With DFT-r2SCAN, we obtain for Co substituting for Li (Co_Li) in LiScHf2O6 [R3] (1 in 4) a length of lattice vector a of 5.337 Å, a c-axis length of 14.36 Å, an avg. dopant–NN distance (3 neighbors) of 2.232 Å and a lattice volume change on a per-atom basis of 0.219 %.
Calculations on Ag substituting for Pb in PbZnSe2 [P63mc] (1 in 8) with r2SCAN+rVV10 yield a length of lattice vector a of 4.033 Å, a c-axis length of 15.22 Å, an avg. dopant–NN distance (3 neighbors) of 2.515 Å and a lattice volume change on a per-atom basis of -0.616 %.
With DFT-r2SCAN, we obtain for Mo substituting for V in Ag3VSe4 [Pmn21] (1 in 4) a length of lattice vector a of 8.118 Å, a b-axis lattice constant of 7.178 Å, a c-axis length of 6.999 Å, an avg. dopant–NN distance (4 neighbors) of 2.369 Å and a lattice volume change on a per-atom basis of 0.787 %.
With DFT-r2SCAN, we obtain for double perovskite Ba2YSbO6 [Fm-3m] a length of lattice vector a of 8.434 Å. In the lab, it shows a = 8.403 Å.
Calculations on Hf substituting for La (Hf_La) (site 2 of 2) in α-La2W2O9 (1 in 4) with DFT-HSE06 yield a length of lattice vector a of 6.829 Å, a b-axis lattice constant of 7.425 Å, a c-axis length of 7.302 Å, an avg. dopant–NN distance (9 neighbors) of 2.474 Å and a lattice volume change on a per-atom basis of -1.506 %.
With DFT-r2SCAN, we obtain for S substituting for N in TiWN [I41md] (1 in 10) a length of lattice vector a of 4.294 Å, a c-axis length of 7.972 Å, an avg. dopant–NN distance (6 neighbors) of 2.298 Å and a lattice volume change on a per-atom basis of 2.945 %.
With DFT-r2SCAN, we obtain for Au4In3Sn3 [P3m1] a length of lattice vector a of 4.536 Å and a c-axis length of 13.28 Å.
Calculations on a (110) film of TiRu2Ni3Al4 (about 8 Å thick) with DFT-PBEsol yield a length of lattice vector a of 4.218 Å, a b-axis lattice constant of 14.21 Å, a nearest-neighbor distance averaged over all atoms of 2.468 Å and a separation of the outermost nuclei along the surface normal of 6.606 Å.
Calculations on Ga substituting for Si (Ga_Si) in gamma-Y2Si2O7 (1 in 8) with DFT-HSE06 yield a length of lattice vector a of 4.754 Å, a b-axis lattice constant of 10.89 Å, a c-axis length of 5.600 Å, an avg. dopant–NN distance (4 neighbors) of 1.816 Å and a lattice volume change on a per-atom basis of 1.622 %.
Calculations on W substituting for Ti (W_Ti) (10-fold site) in Ti3Co5 [Cmmm] (1 in 12) with DFT-PBEsol yield a length of lattice vector a of 6.430 Å, a b-axis lattice constant of 7.622 Å, a c-axis length of 3.848 Å, an avg. dopant–NN distance (10 neighbors) of 2.503 Å and a lattice volume change on a per-atom basis of 0.258 %.
With DFT-r2SCAN, we obtain for CaFeCoC2 [I-4m2] a length of lattice vector a of 3.398 Å and a c-axis length of 9.961 Å.
With DFT-r2SCAN, we obtain for P substituting for N (P_N) (4-fold site) in LaTaN2O [Pmc2_1] (1 in 16) a length of lattice vector a of 8.341 Å, a b-axis lattice constant of 5.722 Å, a c-axis length of 5.749 Å, an avg. dopant–NN distance (2 neighbors) of 2.372 Å and a lattice volume change on a per-atom basis of 2.936 %.
Calculations on a (100) slab of Cu8Al (about 8 Å thick ({110} on the underlying cubic axes)) with DFT-PBEsol yield a length of lattice vector a of 3.617 Å, a b-axis lattice constant of 7.601 Å, a nearest-neighbor distance averaged over all atoms of 2.469 Å and a separation of the outermost nuclei along the surface normal of 6.150 Å.
With DFT-r2SCAN, we obtain for Sr2RuGa6 [P-3] a length of lattice vector a of 6.020 Å and a c-axis length of 5.836 Å.
With DFT-r2SCAN, we obtain for Ni substituting for W (Ni_W) in SrWO4 [C2/c] (1 in 4) a length of lattice vector a of 7.649 Å, a b-axis lattice constant of 12.00 Å, a c-axis length of 5.412 Å, an avg. dopant–NN distance (4 neighbors) of 1.718 Å and a lattice volume change on a per-atom basis of -0.203 %.
With DFT-PBEsol, we obtain for L21 MnRh2Al a length of lattice vector a of 5.958 Å. As measured, MnRh2Al (Fm-3m) has a = 6.022 Å (L2_1 Heusler).
Calculations on Nb2CSe2 [C2/m] with r2SCAN+D3(BJ) yield a length of lattice vector a of 5.753 Å, a b-axis lattice constant of 3.322 Å, a c-axis length of 9.258 Å, a calculated density of 6.827 g/cm^3, a nearest-neighbor distance averaged over all atoms of 2.391 Å and a Nb–neighbour distance averaged over the 3 closest atoms of 2.241 Å.
With DFT-r2SCAN, we obtain for Zn substituting for Al (Zn_Al) (next to 6 Al and 8 Ru) in Ru3CuAl4 [Pmmm] (1 in 16) a length of lattice vector a of 3.064 Å, a b-axis lattice constant of 4.129 Å, a c-axis length of 8.335 Å, an avg. dopant–NN distance (14 neighbors) of 2.767 Å and a lattice volume change on a per-atom basis of 0.173 %.
With DFT-r2SCAN, we obtain for Ca2MgCu4Si3 [C222] a length of lattice vector a of 5.804 Å, a b-axis lattice constant of 5.815 Å and a c-axis length of 9.968 Å.
Calculations on ScPtIn2 [I4/mmm] with DFT-r2SCAN yield a length of lattice vector a of 4.526 Å, a c-axis length of 15.90 Å, a calculated density of 9.581 g/cm^3, a nearest-neighbor distance averaged over all atoms of 2.910 Å and a min. internuclear distance of 2.803 Å.
With DFT-r2SCAN, we obtain for Sc4In2AlN7 [Cm] a length of lattice vector a of 13.86 Å, a b-axis lattice constant of 3.182 Å and a c-axis length of 7.771 Å.
With DFT-r2SCAN, we obtain for SrRuO3 [C222_1] a length of lattice vector a of 5.589 Å, a b-axis lattice constant of 9.606 Å and a c-axis length of 9.354 Å.
Calculations on O substituting for S (O_S) in pyrite-type CoPS (1 in 8) with DFT-r2SCAN yield a length of lattice vector a of 5.369 Å, an avg. dopant–NN distance (4 neighbors) of 2.156 Å and a lattice volume change on a per-atom basis of -1.984 %.
Calculations on LiO8 [P-1] with rVV10 (remark: doubtful: a missing or small moment may come from starting with too little spin, or none) yield a length of lattice vector a of 4.091 Å, a b-axis lattice constant of 4.984 Å and a c-axis length of 4.988 Å.
With DFT-r2SCAN, we obtain for Sn substituting for Al (Sn_Al) (9-fold site) in PdAl5 [I4/mcm] (1 in 40) a length of lattice vector a of 6.373 Å, a c-axis length of 10.01 Å, an avg. dopant–NN distance (9 neighbors) of 2.892 Å and a lattice volume change on a per-atom basis of 0.917 %.
Calculations on RbNa2Bi [Fm-3m] with DFT-HSE06 yield a length of lattice vector a of 8.031 Å, a calculated density of 4.366 g/cm^3, a nearest-neighbor distance averaged over all atoms of 3.477 Å and a min. internuclear distance of 3.477 Å.
Calculations on SbSBr [C2/m] with r2SCAN+D3(BJ) yield a length of lattice vector a of 12.08 Å, a b-axis lattice constant of 3.942 Å and a c-axis length of 8.596 Å.
Calculations on Hf substituting for Ta (Hf_Ta) in Ta2Nb4VN7 [P-6m2] (25% Hf) with DFT-r2SCAN yield a length of lattice vector a of 2.933 Å, a c-axis length of 19.92 Å, an avg. dopant–NN distance (6 neighbors) of 2.266 Å and a lattice volume change on a per-atom basis of 0.610 %.
Calculations on Ca substituting for Sr (Ca_Sr) in Sr2AuCu3Sn4 [C222] (1 in 6) with DFT-r2SCAN yield a length of lattice vector a of 6.447 Å, a b-axis lattice constant of 6.447 Å, a c-axis length of 10.89 Å, an avg. dopant–NN distance (16 neighbors) of 3.492 Å and a lattice volume change on a per-atom basis of -0.746 %.
Calculations on SrNi2Ge2 [I4/mmm] with DFT-r2SCAN yield a length of lattice vector a of 4.149 Å, a c-axis length of 10.36 Å, a calculated density of 6.524 g/cm^3, a nearest-neighbor distance averaged over all atoms of 2.539 Å and a min. internuclear distance of 2.353 Å. Experimentally, SrNi2Ge2 (I4/mmm) has a = 4.178, c = 10.252 Å (ThCr2Si2 type, polycrystal, powder X-ray diffraction).
Calculations on K substituting for Sr (K_Sr) in Sr2Pd3GaGe4 [C222] (1 in 6) with DFT-PBEsol yield a length of lattice vector a of 6.090 Å, a b-axis lattice constant of 6.087 Å, a c-axis length of 10.55 Å, an avg. dopant–NN distance (16 neighbors) of 3.354 Å and a lattice volume change on a per-atom basis of 0.289 %.
With DFT-r2SCAN, we obtain for Cu substituting for Mg (Cu_Mg) in MgHfAl2 [P4/mmm] (1 in 8) a length of lattice vector a of 4.174 Å, a c-axis length of 4.053 Å, an avg. dopant–NN distance (12 neighbors) of 2.865 Å and a lattice volume change on a per-atom basis of -1.549 %.